Simulation summary

Within HSE06, Hf1 Mn1 O3 [R3̄, no. 148] is found to have a mean electron effective mass of 0.44 m_e.
ZrS2Br2 [C2/m] (+1% biaxial strain in the (001) plane) was studied in PBE0-1/3, where its calculated band gap equals 3.69 eV.
YZn4Ag [F-43m] (on the lattice of YPd4Ag) was studied in HSE06, where its density of states within about 0.2 eV of the Fermi level equals 0.455 states/eV per atom.
In experiments on Al (Fm-3m), the resistivity is 2.8 μΩ cm (293 K), the resistivity is 2.7 μΩ cm and the electron–phonon coupling constant is 0.38 (by McMillan's formula). hcp aluminum was studied in PBEsol, where its resistivity from phonons at 300 K (in the basal plane) equals 2.935 μΩ cm, its resistivity from phonons at 300 K (along c) equals 2.458 μΩ cm, its electron-phonon coupling constant λ equals 0.486 and its electrons' mean free path at 300 K equals 18.01 nm.
Within N12, Ga3BN2P2 [Pm] is found to have a formation energy of -0.27 eV/atom.
Al1 Rh2 Zn1 [Fm3̄m, no. 225] was studied in HSEsol, where its density of states within about 0.2 eV of the Fermi level equals 0.206 states/eV per atom and its mean Fermi velocity equals 10.53 10⁵ m/s.
Within r²SCAN, Ge1 Na1 Sb1 [P3m1, no. 156] (remark: doubtful: the gap is so narrow that the bands may be inverted) is found to have a hole mass (harmonic mean over directions) of 0.309 m_e.
Al4 As1 P1 Sb2 [I4̄, no. 82] was studied in LDA, where its volume equals 24.5 Å³/atom.
Within SevenNet-l3i5 (machine-learned potential), F2 O1 Se1 Y2 [R3̄m, no. 166] is found to have an elastic constant C44 of 45.16 GPa, a Poisson's ratio (Hill average) of 0.309, a longitudinal speed of sound in a polycrystal of 5.527 km/s, a transverse speed of sound in a polycrystal of 2.906 km/s and an elastic Debye temperature of 384.0 K.
Within PET-MAD-S 1.6 (machine-learned potential), NaCu2 [Fd-3m] is found to have a formation energy of 0.11 eV/atom.
Pt2 S3 Se3 Ti1 [P3m1, no. 156] (-1.5% biaxial strain in the (0001) plane) was studied in rVV10 (remark: without LO-TO splitting), where its highest zone-center phonon frequency equals 316 cm-1.
Within HISS, Ag1 Cu5 [P4/mmm, no. 123] (at 10 GPa) is found to have a calculated band gap of 0.00 eV.
Within HSE06+D3, ordered SiSe₀.₅S₁.₅ [P3̄m1, no. 164] is found to have a calculated band gap of 1.81 eV.
Within PBEsol, Al2 Li2 S1 Se3 [C2, no. 5] is found to have a bulk modulus of 41 GPa.
As measured, unstrained CaZn2P2 (P-3m1) has a volume of 19.31 Å³/atom (diffraction). Within PBEsol, CaZn2P2 [P-3m1] (-3% biaxial strain in the (0001) plane) is found to have a volume of 17.7 Å³/atom.
Within LDA, LiScAuAl [F-43m] (remark: doubtful) is found to have a mean electronic relative permittivity of 19.06 and a long-wavelength refractive index (mean over directions) of 4.366.